Simulation summary

Task: estimate the PET-OMat-S (machine-learned potential) result for C1 Nb2 Si1 (Pmmn) (remark: without LO-TO splitting).
Answer: highest optical phonon frequency at Γ 684 cm⁻¹

Task: estimate the rev-vdW-DF2 result for ordered Ge₀.₇₅Si₀.₂₅ (P4̄m2) (+1% uniaxial deformation along [001]) (remark: without LO-TO splitting).
Answer: highest optical phonon frequency at Γ 381 cm⁻¹

Task: estimate the GFN1-xTB (tight binding) result for hexagonal diamond Si (P6₃/mmc) (remark: without LO-TO splitting).
Answer: highest optical phonon frequency at Γ 439 cm⁻¹
When it is measured, the highest zone-centre phonon is 516 cm⁻¹ (4-layer polytype, powder, Raman at room temperature).

Task: estimate the PET-MAD-S 1.6 (machine-learned potential) result for Ge1 S2 (Pa3̄) (in the SnS₂ lattice) (remark: without LO-TO splitting).
Answer: highest optical phonon frequency at Γ 206 cm⁻¹